Calculated properties

PBEsol gives an oxygen atom occupying a phosphorus lattice site (site 2 of 3) in CP5Ti6 (P2/m) (20% O-doped) a lattice constant a of 5.707 Å, a lattice constant b of 3.279 Å, a cell parameter along the c axis of 8.440 Å, a mean dopant-site bond length (CN = 6) of 2.249 Å and a volumetric strain based on volume per atom of -6.820 %.
PBEsol gives a neutral iridium vacancy in rutile iridium oxide (supercell size: 24 atoms) a density of states within about 0.4 eV of the Fermi energy of 0.543 states/eV per atom.
HSE03 gives a neutral Zr vacancy in a sheet of HfZrSe4 (24-atom cell) (remark: doubtful) a total spin moment per cell of 2 μB.
r2SCAN+rVV10 predicts that a sheet of GeBi2Se4 (R3m) (2 layers) has an energy of cleavage of 0.4 J m-2.
PBE gives a film with its surfaces parallel to the (11-20) planes of CrNaSe2 (≈8-Å-thick layer with the outermost Na substituted by Hg, indices in the ordered crystal's lattice basis) an ionization potential (IP) of 5.1 eV.
PET-OMAD-S (machine-learned potential) predicts that In3GaP2As2 (Pm) has a transverse wave speed c_T in a polycrystalline solid of 2.384 km s⁻¹ and a Debye temperature from elastic constants of 269.7 K.
PBEsol predicts that NiSn8Zn(100) (C222) (9.7-Å-thick slab) has a density of states within about 0.2 eV of the Fermi energy of 0.491 states/eV per atom.
MACE-MPA-0 (machine-learned potential) predicts that a neutral single vacancy (site 1 of 2) in C (carbon) (R-3m) (36-atom cell, μ_i = μ_i(pure element)) (remark: doubtful: it includes the strain energy of another functional's geometry) has a defect formation enthalpy ΔH_f of 7.1 eV.
PBE gives ordered CuTe0.5Se0.5 (P-6m2) a density of states within about 0.2 eV of the Fermi energy of 0.571 states/eV per atom.
r2SCAN+rVV10 gives HfPt2Se6 (P-3m1) a density of states within about 0.4 eV of the Fermi energy of 0.129 states/eV per atom.
r2SCAN predicts that CoNiSi4(100) (Pmmn) (3.8-Å-thick slab) has an E_vac − E_F of 4.7 eV.
HSE06 gives wurtzite cadmium telluride a calculated widest band gap in the vicinity of the Fermi level of 1.654 eV and a calculated ε(lowest unoccupied) − ε(highest occupied) of 1.654 eV. When CdTe (P63mc) is measured, the band gap is 1.47 eV (film, UV-Vis absorption).
PBEsol gives BiPd(11-20) (P63/mmc) (6.4-Å-thick slab) an E_vac − E_F of 4.4 eV.
PBE gives a sheet of SbGaSe2Te (remark: doubtful) an ionization potential (IP) of 4.3 eV.
PBE gives a neutral Zn vacancy in MgZnO2 (P-4m2) (32-atom cell) a total spin moment per cell of 2 μB and a maximum atom-resolved spin moment of 0.343 μB.
HSE03 gives a freestanding sheet of ordered AlTe0.5Se0.5 (R3m) (3 layers thick) a calculated E_g^dir of 2.144 eV.